Computed values

crystal; space group; case; method; remark; result; experimental value
infinite-layer SrFeO2; -; -; r²SCAN+U; -; "rigidity modulus 67.9 GPa; elastic modulus 170 GPa"; -
antimony telluride; Pnma, no. 62; -; r²SCAN+D4; -; net magnetic moment μ 0.00 μB/atom; -
potassium cyanide; I4mm, no. 107; -; r²SCAN+rVV10; -; formation energy from the elements -0.38 eV per atom; KCN (Fm-3m): formation enthalpy -112.5 kJ/mol (298 K)
NaGeAsO5; C2/c; -; r2SCAN meta-GGA; -; formation energy from the elements -1.65 eV per atom; -
BaMnSbF; P4/nmm, no. 129; -; DFT (PBE); -; "site magnetic moment (max.) 3.78 μ_B; magnetization 0.00 T; energy gain of the FM state over the most stable alternative spin configuration -380 meV per magnetic atom"; ordered moment 3.66 μB (tetragonal ZrCuSiAs-type, for Mn, 4 K, neutron powder diffraction)
Sc3Mg2NiPb3; P63/mcm, no. 193; -; r2SCAN meta-GGA; -; net magnetic moment μ 0.00 μB/atom; -
ThZrO4; P2/c, no. 13; -; HSE06 hybrid DFT; -; calculated band gap 6.04 eV; -
double perovskite barium indium niobate; -; -; r2SCAN meta-GGA; -; net magnetic moment μ 0.00 μB/atom; -
Cs2PtIrO4; C2/m; -; r2SCAN meta-GGA; the magnetic order is undecided; net magnetic moment μ 0.05 μB/atom; -
B2 sodium fluoride; -; -; r2SCAN meta-GGA; -; average volume per atom 10.9 A^3/atom; NaF (Fm-3m): volume 12.44 Å³/atom (303 K, diffraction)
AgFe2VO6; I212121, no. 24; -; DFT (PBE); -; "site magnetic moment (max.) 3.14 μ_B; magnetization 0.00 T; energy gain of the FM state over the most stable alternative spin configuration -532 meV per magnetic atom"; -
CdZn3BeS5; P1; -; DFT (PBE); -; net magnetic moment μ 0.00 μB/atom; -
MgHPO4; P21; -; r2SCAN meta-GGA; -; formation energy from the elements -2.35 eV per atom; MgHPO4 (phase not stated): formation enthalpy -413.6 kcal/mol (single crystal)
Li3B13N14; P1; -; r²SCANh; -; formation energy from the elements -1.28 eV per atom; -
La3SbSe2; P63/mmc, no. 194; -; r²SCAN+rVV10; -; net magnetic moment μ 0.00 μB/atom; -
Sr3CdTa8O24; P-31m, no. 162; -; HSE06 hybrid DFT; -; net magnetic moment μ 0.00 μB/atom; -
lautite (CuAsS); -; -; HSE06 hybrid DFT; -; calculated minimum vertical gap between the valence and conduction bands 0.97 eV; -
SrThO3; Pnma; -; r2SCAN meta-GGA; -; average volume per atom 17.0 A^3/atom; -
GdCuSi; P-6m2, no. 187; element: H; r2SCAN meta-GGA; -; "average binding energy of interstitial H 0.26 eV per atom; relative volume change on filling with hydrogen 0.3 %; number of H atoms inserted per formula unit 1; E_hull of the H-filled phase (that phase excluded from the hull) 95 meV atom⁻¹; volume increment on hydrogen uptake, ΔV/N_H 0.2 Å³"; -
2H-cadmium iodide; P-3m1, no. 164; -; HSE06+D3; -; average volume per atom 34.2 A^3/atom; CdI2 (P3m1): volume 35.47 Å³/atom (diffraction)
Li2SiTeO6; R3; -; r2SCAN meta-GGA; -; "rigidity modulus 143 GPa; elastic modulus 341 GPa"; -
EuPt2; P63/mmc, no. 194; -; r2SCAN meta-GGA; -; net magnetic moment μ 2.31 μB/atom; EuPt2 (Fd-3m): net moment 2.33 μB/atom (by magnetisation measurements, on a single crystal)
Rb2HgNiCl6; C2/m; -; r²SCAN+rVV10; -; formation energy from the elements -1.52 eV per atom; -
NaNb2O4; Pmm2, no. 25; -; r2SCAN meta-GGA; the magnetic order is undecided; net magnetic moment μ 0.04 μB/atom; -